DFT results

HSE06 gives Co2FeAl in Fm-3m a density of electronic states g(E) within roughly 0.4 eV on either side of the Fermi level of 0.419 states/eV per atom, a spin polarisation near the Fermi level of -38.27 % and a highest spin moment of any atom of 3.164 Bohr magnetons. In the lab, CoFe0.5Al0.5 (Pm-3m) shows an ordered moment of 2.68 μB (film, 10 nm, for Fe, 300 K, XMCD sum rules).

HSE06+D3(BJ) gives a neutral S-on-Se antisite (site 5 of 5) in TaSn2SSe5 in P3m1 (36-atom cell) a density of electronic states g(E) within roughly 0.4 eV on either side of the Fermi level of 0.199 states/eV per atom.